DFT results

rev-vdW-DF2 predicts that CuBiNH [#160] has a ΔHf of 0.68 eV atom⁻¹.
DFT-PBEsol predicts that lutetium orthotantalate [#119] has a theoretical smallest valence-to-conduction band gap at the same k-point of 2.890 eV.
PET-OMat-S (machine-learned potential) gives MgLuIn3Zn3 [P-4m2] an elastic stiffness constant C44 of 13.82 GPa.
DFT-PBEsol gives a sheet of GaSe a theoretical electronic band gap of 2.12 eV.
PET-MAD-S 1.6 (machine-learned potential) gives Hf2SnGeO8 [#65] (-1.5% biaxial strain parallel to (010)) a strain energy Es of 10.92 meV per atom and a mean in-plane stress σ∥ (positive = tensile) of -10.40 GPa.
rev-vdW-DF2 gives germanium monotelluride [#194] a volume per atom of 27.4 Å³ per atom. In experiments on GeTe (Fm-3m), the volume is 27.27 Å³/atom (diffraction).
DFT (LDA) predicts that Sr2HfTiO6 [Amm2] (+1.5% biaxial strain in the (001) plane, other dimensions held) has an average electron effective mass of 2.66 m_0.
rev-vdW-DF2 gives SbBN2 [#156] (in the AlBN2 lattice) an average distance from each atom to its closest neighbor of 1.756 angstrom and an average distance from the Sb site to its first coordination shell of 2.131 angstrom.
RPBE gives stannite Cu2HgSiTe4 [#121] (remark: doubtful: it includes the strain energy of another functional's geometry) a ΔHf of -0.06 eV atom⁻¹.
DFT-PBE gives NiCuAl4 [#123] a min. optical phonon freq. at Γ (imag. as negative) of 98.67 cm⁻¹.
DFT-PBE gives Ga2NP [#160] a crystallographic density Dx of 4.744 g/cm^3, an average distance from each atom to its closest neighbor of 2.089 angstrom, a lattice parameter a of 3.559 angstrom, a unit-cell parameter c of 17.66 angstrom and an average distance from the P site to its 4 nearest neighbors of 2.299 angstrom.
DFT-PBE gives cubic double perovskite Sr2CaWO6 (under an applied pressure of 8 GPa) a volume per atom of 13.7 Å³ per atom. Experimentally, Sr2CaWO6 (P21/c) at ambient pressure has a volume of 13.84 Å³/atom (293 K, diffraction).